Simulation summary

Compound  Symmetry  System  Functional  Remark  net spin moment [Bohr magnetons per atom]  experimental value
vanadium tin sulfide VSn2S6  P-3m1, trigonal  biaxial ε_∥ = +2%, (0001) plane  r²SCAN+D3(BJ)  -  0.11  -
L12 NiPt3  Pm-3m, cubic  -  PBEsol  -  0.26  -
intermetallic TiAu2  I4/mmm, tetragonal  -  PBE  -  0.11  -
silver cobalt tin oxide Ag2CoSnO4  C2/m, monoclinic  ferromagnetic (001) sheets with alternating magnetization  LDA  -  0.00  -
WVO4  Cmmm  +1% uniaxial strain along [010]  r2SCAN  -  0.36  -
chromium silver telluride Cr2AgTe4  Fd-3m, cubic  biaxial ε_∥ = -1%, (001) plane  PBEsol  -  0.78  -
NbVO4  Cmmm  -  PBE  -  0.32  -
lutetium chromium silicide LuCr4Si2  Pnnm, orthorhombic  -  PBE  -  0.00  -
Fe2GeO4  I-42m, tetragonal  -  AM05  not the ground state; doubtful: it relaxed to a cell whose proportions differ from the given one's by over 8%  1.14  -
NdOCl (neodymium oxychloride)  Cmme, orthorhombic  -1% uniaxial deformation along [100]  PBE  -  0.00  -
L10 iron platinum  -  +1.5% biaxial strain in (001), no Poisson relaxation  SCAN  -  1.79  unstrained FePt (P4/mmm): net moment = 1.7 μB/atom
iron lanthanum bismuth oxide FeLa2BiO6  R-3, rhombohedral  -  PBEsol  -  0.49  -
strontium ruthenium tin oxide Sr2RuSnO6  I4/m, tetragonal  -  PBEsol  not the ground state  0.20  -
strontium manganese vanadium oxide Sr2MnVO6  P4/mmm, tetragonal  -  PBE  -  0.30  -
Nd2CuO4 (neodymium cuprate)  Fmmm, orthorhombic  -  HSE06  -  0.00  -
half-Heusler FeNiSb  -  -  r2SCAN  not the ground state  1.32  saturation moment per atom = 0.787 μB (C1_b half-Heusler)
Fe6ZnO8  Fm-3m  -  PBE+U  -  1.47  -
Mn5S4Se  R3m, rhombohedral  -  LAK  -  2.50  -
intermetallic CoPdAuIn  F-43m, cubic  at p = 4 GPa  PBE  -  0.39  -
manganese tin oxide Mn3SnO  R-3m, rhombohedral  -  PBE  -  0.00  -
potassium sodium manganese fluoride KNa2Mn2F7  I4/mmm, tetragonal  -  r2SCAN  -  0.00  -
intermetallic Co3Pd  P-6m2, hexagonal  -  WC  -  1.34  -
brucite-type CoH2O2  -  +1.6% biaxial strain in (0001), no Poisson relaxation  r²SCAN+rVV10  -  0.60  -
fcc cobalt  -  -  PBE  -  1.61  saturation moment per atom = 1.7 μB (fcc, bulk phase value)
Fe4Co2PtNi  Amm2  -2.4% uniaxial strain along [100]  PBE  -  1.90  -
hafnium vanadium oxide HfVO4  Pc, monoclinic  at p = 4 GPa  PBEsol  -  0.17  -
RuNbO4  Cmmm  -  PBE  -  0.06  -
MnTe (manganese telluride)  Fm-3m, cubic  ferromagnetic (001) sheets with alternating magnetization  PW91  -  0.00  -
FeTe2 (iron ditelluride)  P6_3/mmc, hexagonal  -  rev-vdW-DF2  -  0.53  -
Na2Co3F8  R-3m  -  PBEsol  -  0.69  -
FeO6Sr2Te  Fm-3m, cubic  -  PBE  -  0.41  -
intermetallic Co2PtNi2  R-3m, rhombohedral  biaxial ε_∥ = +0.8%, (0001) plane  PBE  -  1.03  -